DFT results

With GGA-PBEsol, we obtain for orthorhombic PdV₂ (#69) a ΔE relative to P4/nmm of 28.97 meV per atom, a polycrystalline Poisson's ratio ν (Hill average) of 0.368, a polycrystalline longitudinal sound velocity of 5.869 km/s, an aggregate shear-wave velocity V_S of 2.683 km/s and a Debye temperature from elastic constants of 378.2 K.
With GGA-PBEsol, we obtain for GaNbO4 (I-4) (remark: doubtful) a harmonic mean of the directional hole effective masses of 3.825 m_e, a C11 of 82.63 GPa, a C12 of 35.44 GPa, a C13 of 51.65 GPa, a C33 of 75.95 GPa and a polycrystalline Poisson's ratio ν (Hill average) of 0.367.
With HSE, we obtain for cubic Ag₃Ga (#221) (+1.6% (111) biaxial strain, out-of-plane dimension fixed) (remark: without LO-TO splitting) a highest-frequency Γ mode without LO–TO splitting of 143 cm-1.
Calculations on rhombohedral NiO₃Zr (#148) (biaxial ε_∥ = +1%, (101̄0) plane) with HSE (remark: without LO-TO splitting) yield a highest-frequency Γ mode without LO–TO splitting of 667 cm-1.
With GGA-PBEsol, we obtain for PdSn2 (Fm-3m) a highest Γ-point phonon frequency of the simulation cell of 167.4 cm-1.
With HSE, we obtain for monoclinic NbTaV₃ (#8) (pressure: 3 GPa) a computed band-gap energy of 0.00 eV.
With GGA-PBEsol, we obtain for trigonal Be₂PbS₃ (#164) a C33 of 195.3 GPa, a C44 of 39.79 GPa, a polycrystalline Poisson's ratio ν (Hill average) of 0.307, a polycrystalline longitudinal sound velocity of 5.042 km/s, an aggregate shear-wave velocity V_S of 2.660 km/s and a Debye temperature from elastic constants of 352.3 K.
Calculations on SrZrTeO6 (P312) with HSE yield a computed lowest direct band-gap energy E_dir of 4.625 eV.
Calculations on hexagonal AsHf₄N₂Sn (#187) with LDA (remark: doubtful: it includes the strain energy of another functional's geometry) yield a formation enthalpy of -1.40 eV per atom.
Calculations on SbAsS2F2 (Pmn21) with r2SCAN+rVV10 yield an electron band mass of 0.47 m_e.
Calculations on TiC (I4/mmm) with LDA yield an electronic density of states near the Fermi level (within about 0.4 eV) of 0.167 states/eV per atom and a highest Γ-point phonon frequency of the simulation cell of 615.4 cm-1.
Calculations on zircon-type LuPO4 (I41/amd) with DD-RSH-CAM+SOC yield a computed lowest direct band-gap energy E_dir of 10.21 eV. In experiments on it, the optical gap is 8.6 eV (host exciton creation energy).
With r²SCAN, we obtain for In2GaAlTe4 (C2) (remark: without LO-TO splitting) a highest-frequency Γ mode without LO–TO splitting of 312 cm-1.
With GGA-PBEsol, we obtain for tetragonal Ag₂CdGeS₄ (#82) a formation enthalpy of -0.36 eV per atom.
Calculations on monoclinic Ca₂Cl₃N₃Sr₃Zn (#8) with mBEEF yield a formation enthalpy of -1.49 eV per atom.
Calculations on hexagonal Ir₃Mo (#194) (biaxial ε_∥ = -0.75%, (0001) plane) with r²SCAN yield a frequency of the lowest Γ-point optical mode (negative values denote imaginary frequencies) of 104.6 cm-1.
Calculations on gray selenium (uniaxially strained by +1% along [0001]) with LDA (remark: doubtful: it relaxed to a cell whose proportions differ from the given one's by over 8%) yield a strain-induced change in total energy of 0.551 meV per atom and a uniaxial stress (+ tensile, − compressive) of 0.760 GPa.
With HSE, we obtain for WPd4 (R-3m) a computed band-gap energy of 0.00 eV.
With LDA (VWN), we obtain for orthorhombic niobium (Nb) (#70) an electronic density of states near the Fermi level (within about 0.2 eV) of 1.129 states/eV per atom and an avg. Fermi velocity v_F of 5.612 10⁵ m/s.
Calculations on triclinic ordered KSnTe₀.₅Se₂.₅ (#1) with GGA-PBEsol (remark: doubtful: it relaxed to a cell whose proportions differ from the given one's by over 8%) yield an aggregate shear-wave velocity V_S of 1.162 km/s and a Debye temperature from elastic constants of 121.2 K.
With PET-OMat-S (machine-learned potential), we obtain for rhombohedral BeSSe₄Zn₄ (#160) (remark: without LO-TO splitting) a highest-frequency Γ mode without LO–TO splitting of 515 cm-1.
With LDA, we obtain for orthorhombic ordered AlAs₀.₂₅P₀.₇₅ (#25) a formation enthalpy of -0.57 eV per atom.
With MACE-MPA-0 (machine-learned potential), we obtain for tetragonal HgNiSi₂Y (#119) a bulk modulus B of 100 GPa.
With GGA-PBEsol, we obtain for orthorhombic ordered In₀.₅Al₀.₅P₀.₇₅Sb₀.₂₅ (#38) a frequency of the lowest Γ-point optical mode (negative values denote imaginary frequencies) of 49.44 cm-1, an orientation-averaged phonon thermal conductivity at room temperature of 16.54 W m-1 K-1 and a κ_l,avg (300 K, no isotope scattering) of 16.64 W m-1 K-1.